First-principles data

## ScGaN2 (R-3m, rhombohedral)
PBE results
lowest optical phonon at the zone centre (negative if imaginary): 124.5 cm⁻¹

## PbGe3Si2N8 (C2, monoclinic)
PET-MAD-S 1.6 (machine-learned potential) results
lowest optical phonon at the zone centre (negative if imaginary): 98.48 cm⁻¹

## 3R-molybdenum disulfide, (0001) biaxial strain, ε = -3%
PBE+D3(BJ) results
lowest optical phonon at the zone centre (negative if imaginary): 292.0 cm⁻¹
mean electronic relative permittivity: 12.69
experiment: unstrained MoS2 (P63/mmc): electronic permittivity = 6.2 (single crystal, along c, oscillator fit to polarized infrared reflectance)

## In2Ga3P5 (R3m, rhombohedral)
PET-MAD-S 1.6 (machine-learned potential) results
lowest optical phonon at the zone centre (negative if imaginary): 44.58 cm⁻¹

## Hg2O (Pn-3m)
PET-OMat-S (machine-learned potential) results
lowest optical phonon at the zone centre (negative if imaginary): -199.2 cm⁻¹

## HfMoN2 (P-6m2, hexagonal)
PBE results
lowest optical phonon at the zone centre (negative if imaginary): 148.0 cm⁻¹

## Ti3AlB2 (P63/mmc, hexagonal)
PET-MAD-S 1.6 (machine-learned potential) results
lowest optical phonon at the zone centre (negative if imaginary): 69.28 cm⁻¹

## cubic titanium disulfide (Fd-3m, cubic), (001) biaxial strain, ε = +1.5%
PBE results
lowest optical phonon at the zone centre (negative if imaginary): -97.84 cm⁻¹

## calcium phosphide (P-3m1, trigonal), -1% strain applied along the [11-20] axis
PBEsol results
lowest optical phonon at the zone centre (negative if imaginary): 140.3 cm⁻¹
mean electronic relative permittivity: 7.707
long-wavelength refractive index (mean over directions): 2.776

## YScInN3 (I4mm, tetragonal), (100) biaxial strain, ε = +2%
PET-OMAD-S (machine-learned potential) results
lowest optical phonon at the zone centre (negative if imaginary): 98.58 cm⁻¹

## sulfur (P3121, trigonal)
PBE+D3 results
lowest optical phonon at the zone centre (negative if imaginary): 112.0 cm⁻¹

## YTiSi (P4/nmm)
MACE-MPA-0 (machine-learned potential) results
lowest optical phonon at the zone centre (negative if imaginary): 112.7 cm⁻¹